DFT results

Within DFT (PBE), Lu1 Y1 (P6̄m2) is found to have an atomic volume of 31 Å^3/atom.

K2SnGeO4 (C2) was studied in LAK, where its atomic volume equals 17 Å^3/atom.

Within PET-OMat-S (machine-learned potential), VTaTe4 (P2/m) (remark: doubtful: it relaxed to a cell whose proportions differ from the given one's by over 8%) is found to have an atomic volume of 29 Å^3/atom.

Experiment gives unstrained Bi2WO6 (Pca21) a volume of 13.55 Å³/atom (diffraction). Within DFT (PBEsol), bismuth tungstate (Cmce) (+1% [001] uniaxial strain) is found to have an atomic volume of 13 Å^3/atom.

Within DFT (LDA), Mo1 Si8 V2 W1 (Cmm2) is found to have an atomic volume of 13 Å^3/atom.

Within DFT (PBE), Mo4 N6 Ru1 Zr1 (P3m1) (-2% [11̄00] uniaxial strain) is found to have an atomic volume of 10 Å^3/atom.

Within DFT (LDA), Ge1 Pt4 Si3 (Pm) is found to have an atomic volume of 15 Å^3/atom.

Within SevenNet-l3i5 (machine-learned potential), Ir1 Nb1 O8 Ru2 (Cmm2) (-1% [001] uniaxial strain) is found to have an atomic volume of 11 Å^3/atom.

Cd3 S3 Se2 Zn2 (Cm) (+1.5% [001] uniaxial strain) was studied in DFT (r2SCAN), where its atomic volume equals 24 Å^3/atom.

Bi1 Co2 Ti1 (Fm3̄m) was studied in DFT (LDA) (remark: doubtful), where its atomic volume equals 14 Å^3/atom.

SnSiO4 (Pmma) (at 4.5 GPa) was studied in DFT (r2SCAN), where its atomic volume equals 21 Å^3/atom.

In the lab, KCrS2 (R-3m) shows a volume of 19.99 Å³/atom (diffraction). potassium chromium disulfide (R3̄m) (alternating spin-up and spin-down (0001) planes) was studied in DFT (PBE), where its atomic volume equals 21 Å^3/atom.